We ran PBEsol on GaAl3SbPAs2 (space group Amm2, No. 38) and found that its formation energy from the elements is -0.33 eV per atom.
We ran r2SCAN on Ge4RuP4 (space group P1, No. 1) and found that its formation energy from the elements is -0.26 eV per atom.
When Cs2SnZn2Te4 (space group C2/m) is calculated with LDA (remark: doubtful: it includes the strain energy of another functional's geometry), the formation energy from the elements is -0.62 eV per atom.
We ran r2SCAN on AgSnAsTe3 (space group P21/m, No. 11) and found that its formation energy from the elements is -0.07 eV per atom.
When the Ru-Al compound RuAl3 (space group P42/mnm, No. 136) is calculated with LDA (remark: doubtful: it includes the strain energy of another functional's geometry), the formation energy from the elements is -0.47 eV per atom.
We ran HSE06 on the Pt-Ag-Cu compound PtAg4Cu3 (space group Pmmm, No. 47) (remark: doubtful: it includes the strain energy of another functional's geometry) and found that its formation energy from the elements is 0.03 eV per atom.
When K3Mg2ZnAs3O12 (space group C2, No. 5) is calculated with HSE06, the formation energy from the elements is -1.91 eV per atom.
When Ga12Te5SeS4 (space group P2/m, No. 10) is calculated with MACE-MPA-0 (machine-learned potential), the formation energy from the elements is -0.27 eV per atom.
We ran PBEsol on RhCoCu2Al6 (space group P3m1) and found that its formation energy from the elements is -0.45 eV per atom.
When Fe3Co7 (space group P-6m2) is calculated with PBEsol (remark: doubtful), the formation energy from the elements is 0.05 eV per atom.
When Cs2PbGe2Te4 (space group C2/m, No. 12) is calculated with PBEsol, the formation energy from the elements is -0.49 eV per atom.
We ran SevenNet-l3i5+D3(BJ) (machine-learned potential) on Ag3AuIn4O8 (silver gold indium oxide) (space group R-3m, No. 166) and found that its formation energy from the elements is -1.07 eV per atom.
We ran r2SCAN on AgCl (silver chloride) (space group R3m, No. 160) and found that its formation energy from the elements is -0.59 eV per atom. In experiments on AgCl (Fm-3m), the formation enthalpy is -30.36 kcal/mol (298.15 K).
We ran PET-OMat-S (machine-learned potential) on Zn6S5Se (space group C2, No. 5) and found that its formation energy from the elements is -0.80 eV per atom.
When Y2Al3Si2 (yttrium aluminum silicide) (space group C2/m, No. 12) is calculated with PET-MAD-S 1.6 (machine-learned potential), the formation energy from the elements is -0.57 eV per atom.
We ran rev-vdW-DF2 on Mg2SeI2 (space group R-3m) and found that its formation energy from the elements is -1.34 eV per atom.
We ran LDA on MoNi9Al2 (space group P4/mmm) (remark: doubtful: it includes the strain energy of another functional's geometry) and found that its formation energy from the elements is -0.38 eV per atom.
When WPt2 (space group Immm) is calculated with PBEsol, the formation energy from the elements is -0.38 eV per atom.
We ran HSE06 on Ca3Al2O6 (calcium aluminum oxide) (space group I4/mmm, No. 139) and found that its formation energy from the elements is -3.06 eV per atom. When Ca3Al2O6 (Pa-3) is measured, the formation enthalpy is -861 kcal/mol (298 K).
When the W-Ir-Ni compound W5Ir4Ni (space group P4/mmm, No. 123) is calculated with SOGGA (remark: doubtful: it includes the strain energy of another functional's geometry), the formation energy from the elements is -0.21 eV per atom.
We ran LDA on a 2D slab of MnTa2F12 (manganese tantalum fluoride) (space group P-1, No. 2) (layer count 1) (remark: doubtful: it includes the strain energy of another functional's geometry) and found that its formation energy from the elements is -3.31 eV per atom.
When Cu3Au-type Pt3In is calculated with PBEsol, the formation energy from the elements is -0.37 eV per atom.
When the Mg-Pt-Ag-Ga compound MgPtAgGa (space group F-43m, No. 216) is calculated with BLYP (remark: doubtful: it includes the strain energy of another functional's geometry), the formation energy from the elements is -0.41 eV per atom.
When MoO2 (molybdenum oxide) (space group Fm-3m, No. 225) is calculated with HSE06, the formation energy from the elements is -1.85 eV per atom. When MoO2 (P21/c) is measured, the formation enthalpy is -588 kJ/mol (298 K).
When Hf2TiS4Se2 (space group P-3m1) is calculated with r2SCAN (remark: doubtful: it includes the strain energy of another functional's geometry), the formation energy from the elements is -1.60 eV per atom.
We ran PET-MAD-S 1.6 (machine-learned potential) on Cd2Pb4Sn6Te10SeS (space group P1, No. 1) and found that its formation energy from the elements is -0.40 eV per atom.
When CsTiSeS2 (space group P-1, No. 2) is calculated with HSE06, the formation energy from the elements is -1.38 eV per atom.
When Sc4P2SbAsO16 (space group Immm, No. 71) is calculated with r2SCAN, the formation energy from the elements is -2.57 eV per atom.
When the Sr-Al-Sn compound Sr3Al2Sn4 (space group C2/m, No. 12) is calculated with r2SCAN, the formation energy from the elements is -0.55 eV per atom.
We ran HSE06 on BaSrLaO3 (barium strontium lanthanum oxide) (space group C2/c, No. 15) (remark: doubtful: it includes the strain energy of another functional's geometry) and found that its formation energy from the elements is -2.74 eV per atom.
When the Zr-Au-Al compound ZrAu2Al (space group Fm-3m, No. 225) is calculated with optPBE-vdW (remark: doubtful: it includes the strain energy of another functional's geometry), the formation energy from the elements is -0.55 eV per atom.
We ran PET-OMAD-S (machine-learned potential) on epsilon-Ti2N (space group P42/mnm, No. 136) and found that its formation energy from the elements is -1.49 eV per atom. When it is measured, the formation enthalpy is -397.4 kJ/mol (handbook value quoted as experimental).